DFT results

rhombohedral GdBaO2 (R-3m, No. 166) | hybrid DFT (HSE06) | theoretical band gap: 0.00 eV
hexagonal Nb6KSe8 (P-6, No. 174) | DFT (r2SCAN) | theoretical band gap: 0.00 eV
orthorhombic Al2GeSe (Pna21, No. 33) | hybrid DFT (HSE06) | theoretical band gap: 1.96 eV
monoclinic GaCsSe3 (P21/c, No. 14) | hybrid DFT (HSE06) | theoretical band gap: 2.73 eV; vs experimental value: optical gap 2.17 eV (at an unstated temperature, by diffuse reflectance, on a powder)
triclinic AlIn2AsSe3 (P1, No. 1) | r2SCAN+rVV10 | theoretical band gap: 1.30 eV
orthorhombic Pb2SrO3 (Pnma, No. 62) | HSE06+D3 | theoretical band gap: 2.61 eV
orthorhombic AuY2Ge (Amm2, No. 38) | DFT (r2SCAN) | theoretical band gap: 0.00 eV
cubic Hf3SiO8 (P-43m, No. 215) | DD-r2SCANH with spin-orbit coupling | theoretical band gap: 6.93 eV
MgZnS2 (Pna21) | hybrid DFT (HSE06) | theoretical band gap: 4.08 eV
trigonal FeBi2O6 (P321, No. 150) | r2SCAN+U | theoretical band gap: 0.00 eV
Bi4Ta2O11 (P-1) | DFT (r2SCAN) | theoretical band gap: 3.29 eV
orthorhombic Sn2InS4 (Cmmm, No. 65) | r2SCAN+rVV10 | theoretical band gap: 0.00 eV
cubic Ni4Cu3NdO12 (Im-3, No. 204) | DFT (r2SCAN) (remark: 4f levels left out) | theoretical band gap: 0.00 eV
monoclinic SnOHCl (C2/m, No. 12) | DD-r2SCANH with spin-orbit coupling | theoretical band gap: 4.03 eV
InSiO3 (P-31m) | hybrid DFT (HSE06) | theoretical band gap: 4.35 eV
monoclinic InBiS3 (P21/m, No. 11) | r2SCAN+rVV10 | theoretical band gap: 1.57 eV; vs experimental value: InBiS3 (Pnma): band gap 1.3 eV (film, 500 nm, optical absorption)
orthorhombic In2CdGeN4 (Pmn21, No. 31) | hybrid DFT (HSE06) | theoretical band gap: 1.44 eV
rhombohedral Bi2AlGa (R3m, No. 160) | HSE06+D3 | theoretical band gap: 0.00 eV
orthorhombic AlNd3O6 (Cmc21, No. 36) | hybrid DFT (HSE06) (remark: 4f levels left out) | theoretical band gap: 5.73 eV
cubic In5AgS8, start: HSE06 | GW (G0W0 from HSE06) | theoretical band gap: 1.32 eV; vs experimental value: In5AgS8 (Fd-3m): band gap 1.8 eV (Pt-loaded photocatalyst)
rhombohedral Bi2SrTe4 (R-3m, No. 166) | hybrid DFT (HSE06) | theoretical band gap: 0.99 eV
GaAlSb2 (R3m) | hybrid DFT (HSE06) | theoretical band gap: 0.99 eV
pyrite-type ZnSe2 (Pa-3) | hybrid DFT (HSE06) | theoretical band gap: 1.66 eV
Ag2HgSiSe3S (Pmn21) | an optimally tuned hybrid with spin-orbit coupling | theoretical band gap: 1.53 eV